compound, space group, method, heat of formation [eV atom⁻¹], experimental value
RbP3Te2O12, "R-3c, #167", DFT (r2SCAN), -1.89, -
RbBiF4, Cmc21, DFT (r2SCAN), -2.72, -
Li3CrO2F2, "R-3m, #166", r2SCAN+U, -2.79, -
TlZr3Se4, "P-6m2, #187", DFT (PBEsol), -1.21, -
Y5Ir2, C2/c, DFT (r2SCAN), -0.69, -
cubic YOF, "F-43m, #216", DFT (r2SCAN), -4.16, "YOF (R-3m): formation enthalpy -1235 kJ/mol (powder, 298 K, oxide melt drop solution calorimetry)"
PdBr4, P2/c, rev-vdW-DF2, -0.21, -
Ti2NS2I, "P21/m, #11", optB86b-vdW, -1.26, -
Mg3In2N4, "P-3m1, #164", DFT (r2SCAN), -0.49, -
Li3P, P63/mmc, DFT-LDA, -0.76, -
Au2SO4, "Ccce, #68", r2SCAN+D4, -0.66, -
Sr3Mg, Pm-3m, DFT (r2SCAN), 0.05, -
Nb2PI2, P-3m1, r2SCAN+rVV10, -0.68, -
L21 Ni2FeGa, -, DFT (r2SCAN), -0.23, -
CsKMg2F6, "P63/mmc, #194", DFT (r2SCAN), -3.48, -
V7CrB8P4, "P-6m2, #187", r2SCAN+rVV10, -0.81, -
LiMgPS4, "I-4, #82", DFT (PBEsol), -0.85, -
Ru7As, "P-6m2, #187", DFT (r2SCAN), 0.14, -
TlIn5S8, "Cm, #8", DFT (r2SCAN), -0.75, -
Na5Sb4, "I4/mmm, #139", r2SCAN+rVV10, -0.36, -
Li3NbO4, "C2/m, #12", r2SCAN+rVV10, -2.63, -
AuSiP, "R3m, #160", r2SCAN+D4, -0.23, -
AgRh(CO3)2, P-3c1, r2SCAN+D4, -1.07, -
La2N, "R-3m, #166", DFT (r2SCAN), -1.01, -